DFT results

Formula  Symmetry  System  Functional  Remark  Result  experiment
Sc2SeS2  Immm  -  r2SCAN  -  theoretical density 3.39 g/cm3; decomposition energy ΔE_d (compound minus competing phases) 13 meV/atom; atomisation energy per atom 5.41 eV/atom  -
ZnSnF4  Pnna  -  HSE06, on the structure from r2SCAN, of the electrons alone, at long wavelengths  -  optical birefringence from the HSE06 hybrid functional 0.143; HSE06 refractive index 1.749  -
IrPt3Ag4As  Amm2  -  r2SCAN+rVV10  -  decomposition energy ΔE_d (compound minus competing phases) 149 meV/atom; DOS(E_F) 0.40 per eV per atom  -
CrP  P-6m2  -  r2SCAN  -  E_form -0.4 eV/atom  CrP (Pnma): formation enthalpy -124.2 kJ/mol (298.15 K, chemical vapour transport equilibria)
W4Re2CN  P-6m2  -  r2SCAN  -  atomic volume 13 Å³ per atom  -
LaPt2B2C  I4/mmm  -  r2SCAN  -  shear modulus G 80 GPa; E 212 GPa  -
GaCrVO4Cl  C2/m  -  r2SCAN+U  -  theoretical density 4.36 g/cm3; decomposition energy ΔE_d (compound minus competing phases) 29 meV/atom  -
α-ZrNCl  Pmmn  -  HSE06  or more  largest principal hole effective mass (HSE06) 50 m_0  -
Ra3Bi4O12  P4/mmm  spin-orbit: if heavy  Eliashberg theory (on r2SCAN's linear response, with PBEsol's spin-orbit correction)  -  isotropic Migdal–Eliashberg critical temperature 5.1 K; r2SCAN superconducting critical temperature from the anisotropic Eliashberg equations with any spin–orbit coupling (SOC) correction applied 5.0 K; total EPC strength 0.57; logarithmic average phonon frequency ω_log in r2SCAN, including any spin-orbit correction 36.9 meV; Sommerfeld coefficient γ (r2SCAN, SOC-corrected where applicable) 6.03 mJ/(mol K²); intrinsic London penetration depth from r²SCAN, with any correction for spin-orbit coupling 78 nm  -
BaLa2Mn3Sn3  P4/nmm  double counting: fixed, bands: r2scan, kelvin: 600, wavelength: 5000  r2SCAN+DMFT at 600 K with a fixed double counting, paramagnetic, from the conductivity under 0.5 eV  -  DMFT plasma energy from the partial conductivity sum rule with a cutoff of 0.5 eV 2.32 eV  -
RuOsGa2Al2  P4mm  -  Meep, on r2SCAN  -  extinction ratio of the wire grid at 365 nm 55.2 dB; transmittance of the wire-grid polariser at a wavelength of 365 nm 56 %  -
Ag3Sn5P6  I-43m  -  r2SCAN+rVV10  -  shear modulus G 31 GPa; E 79 GPa  -